{"compound": "Mn2TiSe6", "space_group": "P-3m1", "system": "at 4 GPa", "method": "DFT-LDA", "density of states N(E) averaged over approximately EF ± 0.2 eV [states/eV per atom]": 0.532, "spin polarisation near the Fermi level [%]": -35.07, "max. atomic spin moment ms [μ_B]": 2.905}
{"compound": "Pb2BaCs2Te4", "space_group": "C2/m", "method": "HSE", "volume [Å3/atom]": 45.2}
{"compound": "Zr8Cr", "space_group": "I4/mmm", "method": "PET-OMat-S (machine-learned potential)", "lowest optical phonon frequency at Γ (imaginary shown as negative) [cm⁻¹]": -36.00}
{"compound": "Ca4SbSe2Cl", "space_group": "I4/mmm", "method": "MACE-MPA-0 (machine-learned potential)", "volume [Å3/atom]": 28.2}
{"compound": "SnPb2SSe2", "space_group": "P-3m1", "method": "PET-MAD-S 1.6 (machine-learned potential)", "volume [Å3/atom]": 28.0}
{"compound": "NaCl", "expt.": "band gap 9.0 eV (approximate value)", "method": "HSE06@PBE", "theoretical Eg^dir [eV]": 6.492}
{"compound": "A15 Fe", "expt.": "Fe (Im-3m): longitudinal speed of sound 5960 m/s, transverse speed of sound 3.24 km/s (polycrystal, 295 K); Fe (bcc, Im-3m): Debye temperature 457 K (0 K, calorimetric); Fe (fcc, Fm-3m): ordered moment 0.7 μB (for Fe, metastable fcc phase); Fe (α, Im-3m): Poisson's ratio 0.29 (298 K)", "method": "r²SCAN", "single-crystal elastic constant C44 [GPa]": 47.95, "max. atomic spin moment ms [μ_B]": 2.819, "isotropic Poisson ratio (VRH)": 0.306, "vL (polycrystal) [km/s]": 5.844, "polycrystalline shear wave velocity [km/s]": 3.087, "elastic Debye temperature θD [K]": 448.9}
{"compound": "HfTi5C4", "space_group": "P3m1", "system": "at 12 GPa", "method": "r²SCAN", "volume [Å3/atom]": 11.9}
{"compound": "Pd6ScSb", "space_group": "P4/mmm", "system": "+1.2% biaxial strain in the (100) plane", "method": "SevenNet-l3i5 (machine-learned potential)", "volume [Å3/atom]": 16.7}
{"compound": "Hf4TiS5Se5", "space_group": "P3m1", "system": "+2% biaxial strain in the (0001) plane, other dimensions held", "method": "rVV10", "remark": "doubtful: the gap is so narrow that the bands may be crossed or inverted", "theoretical Eg^dir [eV]": 0.132}
{"compound": "Rh2Al2WNb", "space_group": "Imm2", "method": "HSEsol", "theoretical electronic band gap [eV]": 0.00}
{"compound": "In2ZnNb3", "space_group": "P4/mmm", "system": "on the lattice of Zr3ZnIn2", "method": "PET-MAD-S 1.6 (machine-learned potential)", "single-crystal elastic constant C11 [GPa]": 135.3, "single-crystal elastic constant C12 [GPa]": 33.43, "single-crystal elastic constant C13 [GPa]": 78.82, "single-crystal elastic constant C33 [GPa]": 107.3, "single-crystal elastic constant C44 [GPa]": 49.36}
{"compound": "ScCaSb2", "space_group": "I4/mmm", "method": "PET-OMAD-S (machine-learned potential)", "volume [Å3/atom]": 26.9}
{"compound": "Co4Ag3", "space_group": "R-3m", "method": "r²SCAN", "formation energy [eV/atom]": 0.29}
{"compound": "TlLa2RbSe4", "space_group": "P-6m2", "method": "HSE12s", "theoretical electronic band gap [eV]": 2.60}
{"compound": "Mo2V", "space_group": "P-3m1", "method": "SCAN", "formation energy [eV/atom]": -0.12}
{"compound": "Be4Hg2S3Se3", "space_group": "P3m1", "method": "HSE", "mass per unit volume [g cm⁻³]": 5.545, "average nearest-neighbor distance [Å]": 2.195, "unit cell dimension a [Å]": 3.755, "c-axis lattice parameter [Å]": 18.89, "average of the 4 shortest interatomic distances from the Be site [Å]": 2.233}
{"compound": "C3H5P3O8", "space_group": "Cmc21", "method": "SevenNet-l3i5+D3(BJ) (machine-learned potential)", "lowest optical phonon frequency at Γ (imaginary shown as negative) [cm⁻¹]": 28.10}
{"compound": "MnK2CsS4", "space_group": "I-42m", "method": "r²SCAN", "remark": "doubtful", "me* [mₑ]": 3.60}
{"compound": "Pb2Li2KCl8", "space_group": "P-1", "method": "r²SCAN", "density of states N(E) averaged over approximately EF ± 0.4 eV [states/eV per atom]": 0.203}
{"compound": "PbCdCs2", "space_group": "Cmcm", "method": "GGA-PBEsol", "bulk modulus K [GPa]": 11}
{"compound": "GaFe5V4", "space_group": "P4/mmm", "method": "PET-OMat-S (machine-learned potential)", "Voigt–Reuss–Hill shear modulus [GPa]": 66.12, "Young's modulus (Voigt–Reuss–Hill average) [GPa]": 177.0, "single-crystal elastic constant C11 [GPa]": 239.5, "single-crystal elastic constant C12 [GPa]": 158.3, "single-crystal elastic constant C13 [GPa]": 149.2, "single-crystal elastic constant C33 [GPa]": 249.4}
{"compound": "Co2RuNb", "space_group": "I4/mmm", "method": "WC", "density of states N(E) averaged over approximately EF ± 0.2 eV [states/eV per atom]": 0.827, "mean carrier speed at the Fermi energy [10⁵ m/s]": 3.119}
{"compound": "VGaO4", "space_group": "Cmcm", "method": "HSE", "unit cell dimension a [Å]": 5.568, "lattice constant b [Å]": 8.239, "c-axis lattice parameter [Å]": 6.058, "mass per unit volume [g cm⁻³]": 4.414, "average nearest-neighbor distance [Å]": 1.741, "shortest bond length from O to its first coordination sphere [Å]": 1.640}
{"compound": "WSb2", "space_group": "I4/mcm", "method": "SCAN", "formation energy [eV/atom]": 0.38}
{"compound": "CH2ClI", "space_group": "Pna21", "system": "-0.5% biaxial strain in the (001) plane", "method": "rVV10", "direction-averaged hole mass mh (harmonic mean) [mₑ]": 2.595, "strain energy Es [meV/atom]": 0.032, "mean in-plane stress σ∥ (positive = tensile) [GPa]": -0.015}
{"compound": "TiNi2Au", "space_group": "P4/mmm", "method": "GGA-PBEsol", "lowest optical phonon frequency at Γ (imaginary shown as negative) [cm⁻¹]": 87.77}
{"compound": "CdZnSeTe", "space_group": "Pmm2", "method": "PBEsol+D3(BJ)+U", "volume [Å3/atom]": 26.6}
{"compound": "CoMoTi2", "space_group": "Fm-3m", "method": "OFR2", "volume [Å3/atom]": 14.0}
{"compound": "InSc2Y3N6", "space_group": "Pmm2", "method": "HSE", "formation energy [eV/atom]": -1.57}
{"compound": "Al2InBN4", "space_group": "Cm", "method": "GGA-PBEsol", "direction-averaged hole mass mh (harmonic mean) [mₑ]": 0.770}
{"compound": "Ni4In3Sn3Sb2", "space_group": "R3m", "method": "GGA-PBEsol", "formation energy [eV/atom]": -0.20}